DFT results

CdO (R3m) by DFT-HSE06 => theoretical E_gap 1.06 eV [measured: CdO (Fm-3m): band gap = 0.84 eV (100 K, thermoreflectance)]
Ba2IrPd3Sb4 (#115) by DFT-r2SCAN => bare intraband plasma frequency ħω_p 3.94 eV, lowest bare plasma energy over all polarisations 1.26 eV, lowest plasmon energy ħω_pl 12.23 eV, −ε1/ε2 at 633 nm 0.24, fraction of incident sunlight absorbed by an opaque specimen 45 %, VLT (10 nm film) 46 %
ScTaCoRu (P4mm) by DFT-r2SCAN => stiffness coefficient c11 322 GPa, stiffness coefficient c12 113 GPa, stiffness coefficient c13 94.8 GPa, stiffness coefficient c33 256 GPa, stiffness coefficient c44 81.5 GPa, stiffness coefficient c66 85.0 GPa
Zr9TiIn2 (#123) by DFT-r2SCAN (remark: metallic, and in good metals electrons carry most of the heat) => B/G 2.03, longitudinal elastic wave velocity (vl) 4.89 km/s, sound velocity vT (shear mode) 2.67 km/s, Debye velocity 2.98 km/s, Debye temperature TD 315 K, lower limit of lattice thermal conductivity 0.72 W/mK